First-principles data

WNb2Zr (P4/mmm, No. 123) | PET-OMat-S (machine-learned potential) | volume per atom 18.9 A^3/atom
TaAsO (P2_1/c, No. 14) | HISS | volume per atom 15.2 A^3/atom
strontium hafnate (R-3, No. 148) | PET-OMAD-S (machine-learned potential) | volume per atom 14.5 A^3/atom
TlAgI2 (I4/mcm, No. 140) | optPBE-vdW | volume per atom 35.6 A^3/atom; vs measured: volume = 33.30 Å³/atom (diffraction)
Ca6Se3Te2S (C2/m, No. 12) | r2SCAN meta-GGA | volume per atom 27.7 A^3/atom
Be2PN3 (Cmc21), +1.5% uniaxial strain along [001] | r2SCAN meta-GGA | volume per atom 7.9 A^3/atom
Y4HfZrN6 (C2/m), -3.6% biaxial strain in the (001) plane | HSE06 hybrid DFT | volume per atom 12.7 A^3/atom
CsNaPH (P3m1), at 3 GPa | MACE-MPA-0+D3(BJ) (machine-learned potential) | volume per atom 22.2 A^3/atom